Calculated properties

monoclinic K2Ge2Se5 (space group #11), shear strain of +4.5% between the [001] and [010] directions; PET-OMat-S (machine-learned potential) (remark: doubtful); strain energy per atom 0.607 meV atom⁻¹; shear stress τ 0.142 GPa
PtCd2 (space group Fm-3m); rSCAN; formation energy per atom -0.3 eV/atom
LiBiO3 (space group R-3c); r2SCAN; average electron effective mass 0.59 m_e
monoclinic MgCaCl4 (space group #10); LDA (remark: doubtful: it includes the strain energy of another functional's geometry); formation energy per atom -2.3 eV/atom
monoclinic MnFeGa2F10 (space group #12), (001) biaxial strain, ε = +1.5%; PBE; largest atomic spin magnetic moment 4.063 Bohr magnetons; direction-averaged in-plane stress σip (positive for tension) 1.742 GPa
monoclinic Na4SiGeO6 (space group #8), at p = 9 GPa; PBEsol+D3(BJ)-ATM; volume 12 A^3/atom
cubic ordered Al0.75In0.25P (space group #215), fixed Al3InAs4 cell; PBE (remark: without LO-TO splitting); maximum zone-center phonon frequency (no LO-TO splitting) 355 cm⁻¹
monoclinic TaNb5AsP5 (space group #8), shear strain of +1.5% between the [001] and [010] directions; PBEsol; near-Fermi-level density of states (DOS, window half-width ≈ 0.4 eV) 0.257 states/eV per atom; strain energy per atom 2.198 meV atom⁻¹; shear stress τ 2.979 GPa
Ca4CI4 (space group I4/mmm); r2SCAN; average electron effective mass 0.18 m_e
Bi2S3, sheet, +2.4% biaxial strain in its plane; HSE06@PBE; ionisation energy 6.9 eV
triclinic Ag2CdGeSe4 (space group #1); PET-OMat-S (machine-learned potential); bulk modulus K 46 GPa
hexagonal WReS4 (space group #187); LDA; near-Fermi-level density of states (DOS, window half-width ≈ 0.2 eV) 0.619 states/eV per atom; spin polarization near EF 2.50 %; largest atomic spin magnetic moment 0.083 Bohr magnetons
TaW2MoS8 (space group Pmm2); LDA; near-Fermi-level density of states (DOS, window half-width ≈ 0.4 eV) 0.215 states/eV per atom
Ti2SiGe3 (space group C222); PBE; volume 16 A^3/atom
wurtzite GaN (space group P63mc); r2SCAN; elastic constant C33 413.6 GPa; elastic constant C44 97.29 GPa; polycrystalline Poisson's ratio ν (Hill average) 0.259; empirically predicted hardness HV 17.00 GPa; longitudinal acoustic velocity (polycrystalline average) 7.550 km s⁻¹; vt (polycrystal) 4.304 km s⁻¹ [expt.: C33 398 GPa (single crystal, 300 K), C44 105 GPa (single crystal, 300 K), Poisson's ratio 0.183 (298 K), microindentation hardness 12 GPa (300 K), longitudinal speed of sound 8 km/s (wurtzite), transverse speed of sound 4.444 km/s (single crystal, average of measured single-crystal elastic constants)]
tetragonal BaYAgCuO5 (space group #99), (001) biaxial strain, ε = +1%; PBE (remark: doubtful); net magnetic moment μ 0.1 μB/atom
tetragonal ScTaPd6 (space group #123), +4.5% [001] uniaxial strain; CHGNet 0.3.0 (machine-learned potential); volume 16 A^3/atom
trigonal TaMoSe2Te2 (space group #156), (0001) biaxial strain, ε = +0.8%; rev-vdW-DF2; cell length a 3.517 Å; unit-cell edge length c 13.47 Å; mass density 7.942 g cm⁻³; mean nearest-neighbor separation 2.647 Å; smallest first-neighbour distance of molybdenum 2.576 Å; largest Mo–ligand distance in the first coordination shell 2.740 Å
trigonal Sn2CdTe3 (space group #164), fixed Sn2GeTe3 cell; PBEsol (remark: doubtful); near-Fermi-level density of states (DOS, window half-width ≈ 0.2 eV) 0.117 states/eV per atom
orthorhombic Pb4Sn2Bi2O13 (space group #44); optB88-vdW; calculated energy gap 0.7 eV
rhombohedral Sb16Te3 (space group #166), (0001) biaxial strain, ε = +3%; PBE+D3(BJ); near-Fermi-level density of states (DOS, window half-width ≈ 0.4 eV) 0.250 states/eV per atom; strain energy per atom 14.46 meV atom⁻¹; direction-averaged in-plane stress σip (positive for tension) 2.508 GPa
beta-CrPO4 (space group Cmcm), +1.5% biaxial strain in the (001) plane; PBEsol (remark: not the ground state); hole effective mass (harmonic mean over directions) 2.122 m_e; largest atomic spin magnetic moment 2.797 Bohr magnetons; strain energy per atom 3.873 meV atom⁻¹; direction-averaged in-plane stress σip (positive for tension) 4.360 GPa [expt.: unstrained CrPO4 (β, CrVO4 type, Cmcm): ordered moment 2.5 μB (for Cr, neutron diffraction)]
stannite-type Cu2ZnGeS4; r2SCAN; calculated energy gap 0.8 eV [expt.: band gap 2.25 eV (stannite, 300 K, direct)]
hexagonal NbMoSe2S2 (space group #187); PBE+D3(BJ); near-Fermi-level density of states (DOS, window half-width ≈ 0.4 eV) 0.401 states/eV per atom; configurational energy relative to the ordered P3m1 structure containing 40% unlike pairs 4.086 meV atom⁻¹
CdZn2S3 (space group P3m1); PET-OMAD-S (machine-learned potential); bulk modulus K 69 GPa
monoclinic TlAlPAs (space group #9); PET-OMat-S (machine-learned potential); volume 26 A^3/atom
YInAlN3 (space group I4mm), at 5 GPa; PBEsol; volumetric strain -2.640 %
monoclinic AlB5N4Sb2 (space group #8); LDA (remark: doubtful); near-Fermi-level density of states (DOS, window half-width ≈ 0.4 eV) 0.082 states/eV per atom
monoclinic Zr2Ta2Si3Ge (space group #6); PBE; volume 17 A^3/atom
tetragonal MoB (space group #141), +2% [110] uniaxial strain; PET-MAD-S 1.6 (machine-learned potential); volume 10 A^3/atom [expt.: unstrained MoB (I41/amd): volume 10.23 Å³/atom (diffraction)]
tetragonal MgZn3Bi2S (space group #123); PET-MAD-S 1.6 (machine-learned potential); elastic constant C11 88.92 GPa; elastic constant C12 23.35 GPa; elastic constant C13 16.10 GPa; elastic constant C33 118.7 GPa; elastic constant C44 15.27 GPa
Cs2LiInCl6 (space group P4/mmm); r2SCAN; average electron effective mass 0.64 m_e